Formula; Space group; Method; Remark; Result; observed
B2 ZnCu; -; AM05; -; a-axis length 2.908 Å; a = 2.94 Å (β', B2, phase below 450 °C)
sodalite-type WAl6Ca4O16; I-43m, cubic; r2SCAN0; -; a-axis length 9.324 Å; a = 9.29 Å (diffraction)
ZrSeS; P3m1, trigonal; revPBE+D3; -; "a-axis length 3.661 Å; cell length c 5.750 Å"; -
α-cadmium(II) sulfate; -; MS2; -; "a-axis length 6.556 Å; unit-cell edge length b 4.724 Å; cell length c 4.754 Å"; a = 6.558, b = 4.698, c = 4.719 Å (diffraction, on the paper's own axes)
triuranium silicide; I4/mcm, tetragonal; MS2; -; "a-axis length 5.870 Å; cell length c 8.422 Å"; a = 6.029, c = 8.696 Å (tI16)
LaAl; Cmcm; PBE0; -; "a-axis length 9.462 Å; unit-cell edge length b 7.791 Å; cell length c 5.765 Å"; -
monoclinic tungstic oxide; P21/c, monoclinic; revPBE+D3; D3 may have made this false; "a-axis length 7.356 Å; unit-cell edge length b 7.510 Å; cell length c 10.732 Å; angle β between lattice vectors a and c 132.19 °"; a = 7.297, b = 7.528, c = 7.68 Å (monoclinic, powder, P21/n setting, XRD Rietveld refinement, on the paper's own axes)
palladium monoselenide; P42/mbc, tetragonal; HSE06+D3; -; "a-axis length 11.482 Å; cell length c 6.944 Å"; a = 11.565, c = 6.998 Å (153 K, diffraction)
CaPtO3; Cmcm; SCAN; -; "a-axis length 3.131 Å; unit-cell edge length b 9.874 Å; cell length c 7.330 Å"; a = 3.126, b = 9.92, c = 7.351 Å (on the paper's own axes)
ErBiW2O9; Pnma; BEEF-vdW; -; "a-axis length 32.383 Å; unit-cell edge length b 5.707 Å; cell length c 3.997 Å"; a = 32.112, b = 5.64, c = 3.958 Å (293 K, diffraction, on the paper's own axes)
red bronze Mo3KO9; -; vdW-DF3-opt2; -; "a-axis length 14.284 Å; unit-cell edge length b 7.697 Å; cell length c 6.385 Å; angle β between lattice vectors a and c 92.44 °"; -
disodium hexatitanate; C2/m, monoclinic; r²SCAN; -; "a-axis length 15.088 Å; unit-cell edge length b 3.725 Å; cell length c 9.202 Å; angle β between lattice vectors a and c 98.88 °"; -
hafnium germanate; I41/a, tetragonal; vdW-DF3-opt2; -; "a-axis length 4.870 Å; cell length c 10.524 Å"; a = 4.849 Å (scheelite, X-ray diffraction)
Co3V; P63/mmc, hexagonal; HSE; -; "a-axis length 5.248 Å; cell length c 12.747 Å"; a = 5.032, c = 12.27 Å (diffraction)
lithium fluoride; -; PBE0; -; a-axis length 4.009 Å; a = 4.02 Å (X-ray diffraction)
cubic calcium titanium trioxide; Pm-3m, cubic; r2SCAN+rVV10; -; a-axis length 3.844 Å; a = 3.81 Å (E2_1 (perovskite type), listed as cubic, diffraction)